chalcopyrite BeSiN2 in I-42d, at 2.5 GPa / DSH / calculated minimum direct band gap: 5.718 eV
wurtzite CdTe in No. 186 / TASK / calculated minimum direct band gap: 1.962 eV [experiment: CdTe (P63mc): band gap 1.47 eV (film, UV-Vis absorption)]
Hg2Mg4SeTe5 in No. 156, [11-20] axis strained by +1.6%, remaining dimensions unchanged / PBEsol / E_strained − E_unstrained: 1.373 meV/atom / stress along the uniaxial loading direction (positive for tension): 0.844 GPa
KGaH4 in No. 216 / MACE-MPA-0 (machine-learned potential) / ΔEf: -0.25 eV per atom
Sr2Ag3In in Cm, at 1 GPa / rev-vdW-DF2 / density of states within about 0.2 eV of the Fermi energy: 0.588 states/eV per atom
ordered K0.5Na0.5CN in No. 26 / evGW0@r²SCAN / calculated energy gap: 10.22 eV
ZnC4H4O4 in No. 5 / HSE06 / calculated energy gap: 6.89 eV
TiSi4C5 in No. 119 / optB88-vdW (remark: doubtful: it includes the strain energy of another functional's geometry) / ΔEf: -0.24 eV per atom
ScCu4Al in No. 216 / PET-OMat-S (machine-learned potential) (remark: without LO-TO splitting) / maximum zone-center phonon frequency (no LO-TO splitting): 332 cm-1
Ga2Al2P3Sb in C2, at 6 GPa / PBEsol / lowest Γ-point phonon frequency excluding acoustic modes (imaginary reported as negative): 75.22 cm-1
Li3AgSr4As4 in No. 121 / HSE06 / density ρ: 4.538 g/cm³ / average distance from each atom to its closest neighbor: 2.890 Å / lattice constant a: 6.302 Å / lattice parameter c: 14.35 Å / mean interatomic distance between lithium and its 4 nearest neighbouring atoms: 2.739 Å / mean interatomic distance between silver and its 4 nearest neighbouring atoms: 2.787 Å
Zr2Zn2Sn in Cmmm / vdW-DF3-opt1 / calculated energy gap: 0.00 eV